## NbWS2Te2, neutral sulfur antisite on the tellurium site (S_Te) (next to 2 Nb and 1 W) in a sheet, supercell of 36 atoms
HISS results
DOS within ~0.4 eV of E_F: 0.269 states/eV per atom

## antifluorite Li2O, cadmium substituting for lithium (Cd_Li), Cd doping level: 6.25%
revM11 results
theoretical E_gap (HOMO-LUMO): 5.302 eV
cell spin magnetic moment: 0.999 μ_B
maximum local spin moment: 0.219 μ_B

## M-YTaO4 (C2/c, no. 15)
DD-RSH-CAM results
theoretical E_gap: 6.8 eV
expt.: optical gap = 5.0 eV (single crystal, absorption edge from Tauc plots of polarized transmittance)

## tetragonal SrCa6Mg2 (P4/mmm, no. 123), yttrium substituting for calcium (Y_Ca) (site 2 of 3), substitution level 1/24
r²SCAN results
DOS within ~0.4 eV of E_F: 1.053 states/eV per atom

## rhombohedral TiTaNb2C3 (R3m, no. 160), neutral tantalum antisite on the titanium site (Ta_Ti), supercell of 28 atoms
r²SCAN results
DOS within ~0.4 eV of E_F: 0.424 states/eV per atom

## monoclinic SrMg3C8 (Cm, no. 8)
GGA-PBEsol results
electron band mass: 0.51 m_e

## Pb2CdSe2Te (P-3m1)
HSE results
theoretical widest gap in the density of states around E_F: 0.950 eV
theoretical E_gap (HOMO-LUMO): 0.950 eV

## trigonal HfTiN2 (10-10) surface (P-3m1, no. 164), 8.9 Å thick layer
r²SCAN results
electron work function: 3.9 eV

## orthorhombic-I ZrO2 (010) surface, 5.0 Å thick layer
SevenNet-0 (machine-learned potential) results
surface formation energy: 1.2 J/m²
expt.: ZrO2 (monoclinic, P21/c): mean surface energy = 3.4 J/m² (surface enthalpy, anhydrous surface, averaged over facets, calorimetry on nanoparticles)

## SrHOI (Pnma), (010) surface, 10.5 Å film
HSE12+SOC results
theoretical smallest direct gap: 4.410 eV

## K2SrNiN6O12 (Fm-3), neutral N vacancy, 44-atom cell
TASK results
cell spin magnetic moment: 5 μ_B
maximum local spin moment: 1.496 μ_B

## trigonal Nb2WSe2Te4 (P3m1, no. 156), neutral tungsten antisite on the tellurium site (W_Te) (site 3 of 4), supercell of 36 atoms
HSE results
DOS within ~0.4 eV of E_F: 0.350 states/eV per atom